We ran mBEEF on K₂AgCuTe₂ (No. 187) and found that its atomic volume is 31 Å3/atom. We ran GGA-PBEsol on NiRu₃Co₂ (No. 38) (biaxially strained by +1.5% in the (100) plane) and found that its atomic volume is 12 Å3/atom. When PbZnSe₂ (No. 12) is calculated with GGA-PBEsol, the atomic volume is 23 Å3/atom. We ran SCAN on YRu (No. 221) (uniaxially strained by -2.25% along [111]) and found that its atomic volume is 19 Å3/atom. Experiment gives V3Ge (Pm-3n) a volume of 13.65 Å³/atom (diffraction). When A15-type V₃Ge is calculated with rSCAN, the atomic volume is 13 Å3/atom. Experimentally, SrCO3 (Pnma) has a volume of 12.95 Å³/atom (diffraction). We ran vdW-DF-cx on SrCO₃ (No. 155) and found that its atomic volume is 14 Å3/atom. In the lab, C3H6N8 (P-1) shows a volume of 8.57 Å³/atom (150 K, diffraction). We ran r²SCAN+D3(BJ) on C₃H₆N₈ (No. 2) and found that its atomic volume is 8 Å3/atom. We ran PET-MAD-S 1.6 (machine-learned potential) on Ag3Sn5 (Cm) and found that its atomic volume is 24 Å3/atom. When GaBPAs (No. 160) is calculated with PET-OMAD-S (machine-learned potential), the atomic volume is 17 Å3/atom. We ran GGA-PBEsol on EuCa₆ (No. 148) and found that its atomic volume is 40 Å3/atom. We ran PBEsol+D3(BJ) on HgGaSbTe (No. 160) and found that its atomic volume is 30 Å3/atom. As measured, CH6BF4N3 (R3m) at ambient pressure has a volume of 9.73 Å³/atom (diffraction). When CH6BF4N3 (R3m) (at 3 GPa) is calculated with PET-OMat-S+D3(BJ) (machine-learned potential), the atomic volume is 8 Å3/atom. When La₂Co₂Si (No. 166) is calculated with LDA, the atomic volume is 22 Å3/atom. We ran PET-OMat-S (machine-learned potential) on chalcopyrite-type CuPN₂ (biaxially strained by +0.8% in the (100) plane) and found that its atomic volume is 10 Å3/atom. When BBr₃ (No. 176) (at p = 8 GPa) is calculated with r²SCAN+D3(BJ), the atomic volume is 22 Å3/atom. We ran r²SCAN on ZrWN₂ (No. 174) and found that its atomic volume is 12 Å3/atom. We ran r²SCAN+D3(BJ)-ATM on SnPt₂S₃Se₃ (No. 156) (biaxially strained by -1.6% in the (0001) plane) and found that its atomic volume is 21 Å3/atom. When Mg₃Sn₃Se₂Te₄ (No. 12) is calculated with MACE-MPA-0 (machine-learned potential), the atomic volume is 28 Å3/atom. When Al4GaAs5 (I-4) is calculated with PBEsol+D3, the atomic volume is 23 Å3/atom. When Nb₂N (No. 141) is calculated with GGA-PBEsol, the atomic volume is 13 Å3/atom. When Mg₂Pb₃S₄Se (No. 44) is calculated with r²SCAN, the atomic volume is 31 Å3/atom. When hexagonal SrNiO₃ (No. 194) (uniaxially strained by -3% along [1-100]) is calculated with HSE, the atomic volume is 12 Å3/atom. When Ca₂Ag (No. 139) is calculated with PET-OMAD-S (machine-learned potential), the atomic volume is 30 Å3/atom. When FeCo₂Ni₉ (No. 123) (at p = 8 GPa) is calculated with optPBE-vdW, the atomic volume is 11 Å3/atom.